Computed values

LDA run on HfPtS2Se2 [P2/m] finished: computed bandgap = 0.4 eV
PET-OMat-S (machine-learned potential) run on NiPtMnFe [Pmmm, orthorhombic] (remark: not the ground state) finished: wavenumber of the lowest-lying optical phonon at the Brillouin zone centre (negative if imaginary) = 129.9 cm⁻¹
r2SCAN run on AuBe [Pm-3m, cubic] finished: DOS near EF (about ±0.2 eV) = 0.223 states/eV per atom, ⟨vF⟩ = 13.63 10⁵ m/s
GW (G0W0 from PBE) run on GaAs [R-3m] finished: computed minimum direct band gap = 1.296 eV; vs experiment: GaAs (zincblende, F-43m): band gap = 1.43 eV
PBE run on TiP-type molybdenum monocarbide, on the lattice of MoN finished: average nearest-neighbour interatomic distance = 2.175 Å, mean C-site bond distance (CN = 6) = 2.182 Å
rev-vdW-DF2 run on α-stannous selenide, +0.75% uniaxial strain along [010] finished: computed minimum direct band gap = 0.747 eV; vs experiment: unstrained SnSe (orthorhombic, Pnma): smallest direct gap = 1.2 eV (300 K)
SCAN run on ZnPbTe2 [P-4m2, tetragonal] finished: cell volume per atom = 37 Å3/atom
revPBE run on B2 nickel monoaluminide finished: cell volume per atom = 12 Å3/atom; vs experiment: volume = 11.96 Å³/atom (diffraction)
PBE run on Cu3Au-type Pt3Sc finished: ΔHf = -1.0 eV/atom; vs experiment: formation enthalpy = -380 kJ/mol
PBE+D3(BJ) run on ZrHf2Se5Te [Cm, monoclinic] finished: lattice parameter a = 14.00 Å, b-axis length = 3.744 Å, unit-cell parameter c = 8.986 Å, crystal density = 7.123 g cm⁻³, average nearest-neighbour interatomic distance = 2.679 Å, conventional unit-cell parameter β = 106.1 deg
PBE run on Ba2TiSnO6 [P4/mmm], -3% biaxial strain in the (110) plane finished: directionally averaged hole effective mass (harmonic mean) = 1.134 m0, average in-plane normal stress (+ tensile, − compressive) = -10.82 GPa
PET-OMAD-S+D3(BJ) (machine-learned potential) run on Al2Na2SSe3 [P3m1, trigonal] finished: cell volume per atom = 23 Å3/atom
PET-OMat-S (machine-learned potential) run on BiCuMg [P4/nmm, tetragonal] (remark: without LO-TO splitting) finished: highest phonon wavenumber at q = 0 (without LO–TO splitting) = 196 cm⁻¹
PBE run on HgBa2B2O6 [R-3m, rhombohedral] finished: cell volume per atom = 15 Å3/atom
MACE-MPA-0 (machine-learned potential) run on RhCo2 [P-6m2] finished: cell volume per atom = 12 Å3/atom
HSE06@PBE run on Hf2ZrSSe5 [P3m1, trigonal], +0.5% uniaxial strain along [0001] finished: computed bandgap = 1.2 eV
PBE run on NiAu2ScO4 [P-3m1, trigonal] (remark: not the ground state) finished: net spin moment = 0.1 μ_B/atom
PBE run on Ti3ZrO8 [P1, triclinic], +0.5% biaxial strain in the (001) plane finished: computed bandgap = 2.3 eV
vdW-DF-cx run on In2PSb [R3m] finished: computed bandgap = 0.0 eV
PET-OMat-S (machine-learned potential) run on rock-salt MgSe [Fm-3m] finished: cell volume per atom = 21 Å3/atom
PBE0@PBE run on MgHgSeTe [R3m, rhombohedral], +2.25% shear strain between [11-20] and [0001] finished: computed minimum direct band gap = 1.660 eV
PBEsol run on MnV2O6 (manganese(II) metavanadate) [C2/m, monoclinic], on the lattice of CoV2O6 finished: net spin moment = 0.6 μ_B/atom
PBEsol run on cubic perovskite barium metastannate, on the lattice of PbSnO3 finished: Hill shear modulus = 110.4 GPa, Young's modulus (Voigt–Reuss–Hill average) = 272.8 GPa, elastic stiffness c11 = 332.0 GPa, elastic stiffness c12 = 91.59 GPa, elastic stiffness c44 = 104.4 GPa; vs experiment: unstrained BaSnO3 (cubic, Pm-3m): shear modulus = 99.9 GPa (ceramic), Young's modulus = 244 GPa (ceramic)
r2SCAN run on MgAu2SiS4 [I-42m, tetragonal], at 4 GPa finished: cell volume per atom = 20 Å3/atom
rev-vdW-DF2 run on trigonal Se [P3121] finished: Hill shear modulus = 15.80 GPa, Young's modulus (Voigt–Reuss–Hill average) = 38.95 GPa, ΔE relative to P3221 = -0.06 meV atom⁻¹, Poisson's ratio (Voigt–Reuss–Hill average) = 0.232; vs experiment: shear modulus = 6.6 GPa (trigonal gray, polycrystal), Young's modulus = 24 GPa, Poisson's ratio = 0.27 (from measured elastic constants, ultrasonic)
GFN1-xTB (tight binding) run on VTiCN [P4/mmm, tetragonal], +3% uniaxial strain along [001], other dimensions held finished: E(ε) − E(0) = 10.02 meV atom⁻¹, uniaxial stress (+ tensile, − compressive) = 10.74 GPa
r2SCAN run on NiBa3O4F [I4/mcm, tetragonal] finished: maximum local spin moment = 1.850 Bohr magnetons
r2SCAN run on rhombohedral elemental antimony (remark: doubtful: the k-mesh, or the interpolation on it, may be too coarse) finished: DOS near EF (about ±0.2 eV) = 0.069 states/eV per atom
PBE run on tetragonal barium metatitanate [P4mm, tetragonal], -2.4% biaxial strain in the (110) plane finished: lattice strain perpendicular to the (110) planes = 1.234 %
LDA run on CrTiO3 [R3c, rhombohedral] finished: cell volume per atom = 9 Å3/atom
MACE-MPA-0+D3(BJ) (machine-learned potential) run on Sr2HfPbO6 [P4/m] finished: Hill shear modulus = 77.48 GPa, Young's modulus (Voigt–Reuss–Hill average) = 195.9 GPa, elastic stiffness c11 = 211.9 GPa, elastic stiffness c12 = 89.35 GPa, elastic stiffness c13 = 89.11 GPa, elastic stiffness c33 = 304.3 GPa
PBEsol run on InGaPSb [P3m1] finished: wavenumber of the lowest-lying optical phonon at the Brillouin zone centre (negative if imaginary) = 44.03 cm⁻¹